Computed values

A magnesium-on-zinc substitution (MgZn) (site 2 of 2) in Hf<sub>2</sub>Zn<sub>3</sub>Ga (space group No. 69) (1/18 substitution) was studied in DFT (PBEsol), where its electronic density of states near the Fermi level (within about 0.4 eV) equals 0.455 states/eV per atom.
Ga substituting for Co in CoCr2O4 (space group I41/amd) (1 in 4) was studied in r2SCANh (remark: doubtful: the moment doesn't fit the electron count, so bands are partly filled on this k-mesh), where its computed maximum gap around the Fermi energy equals 1.992 eV, its computed HOMO-LUMO energy gap ΔE<sub>HL</sub> equals 0.000 eV, its net magnetic moment of the simulation cell (spin only) equals 15.75 μB and its maximum local spin moment equals 2.959 μB. Experiment gives undoped CoCr2O4 (Fd-3m) a band gap of 2.5 eV (single crystal, 10 K, optical conductivity onset from reflectivity).
ZrV2Te6 (space group C2/m) was studied in rVV10, where its electronic density of states near the Fermi level (within about 0.2 eV) equals 0.695 states/eV per atom, its spin polarisation of the electronic states near the Fermi level equals 60.57 %, its arithmetic mean of the Voigt and Reuss shear moduli equals 17.11 GPa, its polycrystalline Young's modulus (Hill) equals 43.92 GPa, its maximum local spin moment equals 1.481 μB and its Poisson's ratio (Voigt–Reuss–Hill average) equals 0.283.
The (10-11) surface of YbHg2 (space group P6/mmm) (10.6 Å film) was studied in HSE06 hybrid DFT, where its E<sub>vac</sub> − E<sub>F</sub> equals 3.40 eV.
InSiTe<sub>3</sub> (space group No. 162) was studied in r2SCAN+rVV10, where its formation enthalpy equals -0.29 eV per atom.
A neutral Hg vacancy in Hg2SiTe4 (space group I-42m) (35-atom cell, from the pure elements) was studied in vdW-DF2 (remark: doubtful: it includes the strain energy of another functional's geometry), where its E<sub>f</sub> equals 0.09 eV.
Within r2SCAN+D3(BJ), the (11-20) surface of Ru3RhPt2 (space group P3m1) (8.1 Å film) is found to have an E<sub>vac</sub> − E<sub>F</sub> of 4.80 eV.
A neutral missing strontium atom (VSr) in SrNiSi<sub>2</sub> (space group No. 160) (periodic cell with 32 atoms) was studied in r2SCAN meta-GGA, where its electronic density of states near the Fermi level (within about 0.4 eV) equals 0.281 states/eV per atom.
Within SOGGA, Pb<sub>3</sub>Se<sub>2</sub>S (space group No. 63) is found to have a volume of 27.4 Å³ per atom.
LuPtSn (space group No. 189) was studied in HSE06 hybrid DFT (remark: doubtful: it includes the strain energy of another functional's geometry), where its formation enthalpy equals -1.22 eV per atom.
Co<sub>2</sub>AgAl (11-20) (space group No. 187) (8.0 Å slab) was studied in DFT (PBEsol), where its surface energy per unit area equals 1.67 J m-2.
Ir<sub>2</sub>Rh<sub>7</sub> (11-20) (space group No. 162) (9.3 Å slab) was studied in r2SCAN meta-GGA, where its mean nearest-neighbour (NN) spacing equals 2.620 Å, its separation of the film's two opposite outermost atomic planes equals 8.267 Å and its shortest interatomic distance d<sub>min</sub> equals 2.601 Å.
IrPtNi<sub>2</sub>Al<sub>4</sub> (space group No. 107) was studied in r2SCAN meta-GGA, where its formation enthalpy equals -0.83 eV per atom.
Within PET-OMat-S (machine-learned potential), a neutral Zr vacancy (site 2 of 3) in Zr5S8 (space group R-3m) (26-atom cell, Zr-rich) is found to have an E<sub>f</sub> of 2.51 eV.
Within HSE06 hybrid DFT, Sn substituting for Al (site 1 of 2) in TiNbAl2 (space group I-4m2) (1 in 18) (remark: doubtful: it includes the strain energy of another functional's geometry) is found to have a substitutional energy of 0.40 eV.
Within AM05, a gold-on-ruthenium substitution (AuRu) (14-fold site) in CaNb<sub>2</sub>Ru<sub>3</sub> (space group No. 123) (1/12 substitution) (remark: doubtful: it includes the strain energy of another functional's geometry) is found to have a substitutional energy of 1.02 eV.
Ag<sub>2</sub>SbAsSe<sub>2</sub> (space group No. 31) was studied in r2SCAN meta-GGA (remark: doubtful), where its n(589 nm) equals 3.516.
lithium niobate-type magnesium metatitanate was studied in PBEsol+DMFT, where its largest paramagnetic-state d-shell local moment at long times equals 0.000 μB and its maximum equal-time d-shell moment equals 1.173 μB.
MgGa2SnAs4 (space group I-42m) was studied in HSE06 hybrid DFT, where its arithmetic mean of the Voigt and Reuss shear moduli equals 34.11 GPa, its polycrystalline Young's modulus (Hill) equals 86.58 GPa, its elastic modulus C<sub>11</sub> equals 91.28 GPa, its elastic modulus C<sub>12</sub> equals 47.03 GPa, its elastic modulus C<sub>13</sub> equals 47.00 GPa and its elastic modulus C<sub>33</sub> equals 97.94 GPa.
Within MS-PBEl, neutral antimony on the platinum site (SbPt) in MgPt<sub>4</sub>PdSb (space group No. 123) (periodic cell with 28 atoms) is found to have an electronic density of states near the Fermi level (within about 0.4 eV) of 0.337 states/eV per atom.
A zinc-on-mercury substitution (ZnHg) (site 3 of 5) in CdHg<sub>5</sub>Te<sub>6</sub> (space group No. 1) (1/10 substitution) was studied in WC (remark: doubtful: it includes the strain energy of another functional's geometry), where its substitutional energy equals -0.18 eV.
Within r2SCAN meta-GGA, a neutral C interstitial in CaLa4Se5 (space group I4/m) (30-atom cell) is found to have a greatest distance moved by any host atom of 0.299 Å.
Within DFT (PBEsol), Y<sub>3</sub>NbRu<sub>4</sub> (110) (space group No. 123) (6.9 Å slab) is found to have an electronic density of states near the Fermi level (within about 0.2 eV) of 1.131 states/eV per atom.
Within HSE06 hybrid DFT, Pt<sub>2</sub>AuAg<sub>3</sub> (space group No. 164) is found to have a computed VBM–CBM gap of 0.00 eV.